Calculated properties

## Mg2FeWO6 (magnesium iron tungsten oxide) (P1)
r²SCAN+U results
net magnetic moment μ: 0.40 Bohr magnetons per atom

## Cs2Cu2ZrTe4 (cesium copper zirconium telluride) (P4_2/mcm), without spin polarization
DFT (PBE) results
volumetric mass density: 5.26 g/cm^3
atomization energy per atom: 3.47 eV/atom

## Na4MgFe2As4 (sodium magnesium iron arsenide) (I-42m)
r²SCAN+rVV10 results
theoretical VBM–CBM gap: 0.40 eV

## Ba(N3)Cl (P21/m)
r²SCAN+rVV10 results
E_f: -1.15 eV/atom

## MgCoO2 (P21/m)
r²SCAN+U results
maximum on-site magnetic moment: 2.61 μ_B
μ_0M_s: 0.00 T
magnetic energy difference ΔE = E_other − E_FM (lowest-energy other order): -26 meV per magnetic atom

## LiZnN (lithium zinc nitride) (F-43m)
r²SCANh results
theoretical smallest direct gap: 1.78 eV
volumetric mass density: 5.02 g/cm^3
energy above the lowest-energy combination of other phases: -102 meV atom⁻¹
observed: band gap = 1.98 eV (photoacoustic spectroscopy), density = 4.61 g/cm³ (antifluorite type)

## Ti2SeS3 (P-3m1)
r²SCAN+rVV10 results
atomic volume: 20.0 Å³/atom

## LiPF6 (Cmc2_1)
HSE06 hybrid DFT results
theoretical VBM–CBM gap: 10.30 eV

## Li4TiO4 (P-43m)
HSE06 hybrid DFT results
theoretical smallest direct gap: 6.38 eV

## Na3CrCl5 (sodium chromium chloride) (Cmmm)
r²SCAN+U+rVV10 results
net magnetic moment μ: 0.00 Bohr magnetons per atom

## Cu2Te3 (copper telluride) (Immm)
r²SCAN+rVV10 results
E_f: 0.09 eV/atom

## NiHPO4·H2O (Cmc2_1)
r²SCAN+U results
net magnetic moment μ: 0.00 Bohr magnetons per atom

## cubic Cs3AlF6
HSE06 hybrid DFT results
theoretical smallest direct gap: 8.59 eV

## cubic KMgCl3
r²SCAN+rVV10 results
atomic volume: 24.1 Å³/atom

## Cr2O3 (C2/m)
r²SCAN+U results
E_f: -2.29 eV/atom
observed: Cr2O3 (eskolaite, R-3c): formation enthalpy = -1135 kJ/mol, or -2.353 eV/atom (298 K)

## PbI2 (lead iodide) (P6_3mc)
DFT (PBE) results
volumetric mass density: 5.16 g/cm^3
energy above the lowest-energy combination of other phases: -674 meV atom⁻¹
atomization energy per atom: 2.53 eV/atom
observed: PbI2 (P-3m1): cohesive energy = 1.97 eV per atom; PbI2 (hexagonal (brucite type), P-3m1): density = 6.16 g/cm³